1. rock-salt PbTe in Fm-3m: optB88-vdW mean atomic volume 35.6 A^3/atom; vs measured: volume = 33.73 Å³/atom (diffraction)
2. gallium antimonide in P4/mmm, at 6 GPa: DFT-PBE mean atomic volume 22.4 A^3/atom
3. luzonite Ga3AlAs4 in P-43m, at 6 GPa: GFN1-xTB (tight binding) mean atomic volume 21.6 A^3/atom
4. GeSi3 in P-4m2, under biaxial strain of +2.4% in the (100) plane: Tersoff (force field) mean atomic volume 21.3 A^3/atom
5. HfPtSi in Pnma, under biaxial strain of +1% in the (001) plane: DFT-PBEsol mean atomic volume 16.0 A^3/atom; vs measured: unstrained HfPtSi (Pnma): volume = 15.91 Å³/atom (diffraction)
6. ScYAlN3 in P3m1: PET-OMAD-S (machine-learned potential) mean atomic volume 14.1 A^3/atom
7. Ti3MoN2 in Imm2, under biaxial strain of -1% in the (001) plane: DFT-PBE mean atomic volume 12.4 A^3/atom
8. TiBiFe2O6 in R3, -1.6% uniaxial strain along [0001]: MACE-MPA-0 (machine-learned potential) mean atomic volume 12.1 A^3/atom
9. Ga2PAs in Cm: PET-MAD-S 1.6 (machine-learned potential) mean atomic volume 21.5 A^3/atom
10. YSc5N6 in Pmmm: MACE-MPA-0 (machine-learned potential) mean atomic volume 12.1 A^3/atom
11. Ce2AsN2 in I4/mmm, at 2 GPa: CHGNet 0.3.0 (machine-learned potential) mean atomic volume 18.3 A^3/atom
12. 15R-zinc sulphide, at 9 GPa: PET-MAD-S 1.6 (machine-learned potential) mean atomic volume 17.8 A^3/atom; vs measured: ZnS (15-layer polytype, R3m) at ambient pressure: volume = 19.85 Å³/atom (diffraction)
13. magnesium silicon nitride in P3m1: PBE+D3(BJ) mean atomic volume 11.0 A^3/atom
14. ZrSiC2 in P6_3mc, under biaxial strain of -0.75% in the (0001) plane: DFT-PBE mean atomic volume 13.3 A^3/atom
15. WMoSe4 in P-6m2: GFN1-xTB (tight binding) (remark: doubtful: it relaxed to a cell whose proportions differ from the given one's by over 8%) mean atomic volume 19.3 A^3/atom
16. AlB5As6 in Amm2, at 0.5 GPa: PBE+D3(BJ) mean atomic volume 18.2 A^3/atom